| Formula | Space group | System | Theory | Remark | Result | experiment |
|---|---|---|---|---|---|---|
| LaFeCo₂ | No. 12 | - | DFT (PBEsol) | doubtful: it relaxed to a cell whose proportions differ from the given one's by over 8% | density of states within about 0.4 eV of the Fermi level 1.083 states/eV per atom; spin polarisation near the Fermi level -29.16 %; highest zone-centre vibration of the computed cell 296.2 cm⁻¹; largest spin moment on one atom 1.751 μB | - |
| Rb₂CsRhF₆ | No. 225 | - | r2SCAN meta-GGA | - | calculated smallest direct gap 2.904 eV | - |
| Ta₄Cr₃ | No. 191 | - | DFT (PBEsol) | - | density of states within about 0.2 eV of the Fermi level 0.778 states/eV per atom; shear modulus (Hill average) 83.95 GPa; Young's modulus (Hill average) 225.0 GPa; elastic constant C11 357.4 GPa; elastic constant C12 205.4 GPa; elastic constant C13 148.2 GPa | - |
| BaYB₂O₆ | No. 148 | - | DFT (PBEsol) | - | density 4.047 g/cm³; mean distance to the nearest neighbour 1.592 Å; lattice constant a 5.238 Å; lattice constant c 17.82 Å; mean distance from the Y site to its 6 nearest neighbours 2.240 Å | - |
| 33R-silicon carbide | No. 160 | +3% biaxial strain in the (0001) plane, other dimensions held | MEAM (force field) | - | energy relative to the unstrained cell 33.76 meV/atom; mean in-plane stress, positive in tension 16.41 GPa | - |
| Zn2Cd3HgO6 | P1 | - | HSE06 hybrid DFT | - | calculated band gap 0.89 eV | - |
| Sr₂AgP | No. 166 | - | mBJ | - | mean electron effective mass 0.30 m_e | - |
| ordered AgIn₀.₅Ga₀.₅Se₂ | No. 82 | - | RS-DDH+SOC | - | calculated band gap 0.98 eV | AgIn0.5Ga0.5Se2 (alloy, I-42d): band gap 1.4 eV (optical transmission edge) |
| AgCu | No. 166 | - | DFT (PBEsol) | - | lowest optical phonon at the zone centre (negative if imaginary) 101.3 cm⁻¹; resistivity from phonons at 300 K (in the basal plane) 2.407 μΩ cm; resistivity from phonons at 300 K (along c) 2.721 μΩ cm; electron-phonon coupling constant λ 0.177; electrons' mean free path at 300 K 31.76 nm | - |
| ZrRuAuZn | Pmmm | - | HSE06 hybrid DFT | - | formation energy -0.43 eV/atom | - |
| BaPtIn₅ | No. 123 | - | DFT (PBEsol) | - | bulk modulus 57 GPa | - |
| TiCu₅ | No. 65 | - | HSE06 hybrid DFT | - | formation energy 0.07 eV/atom | - |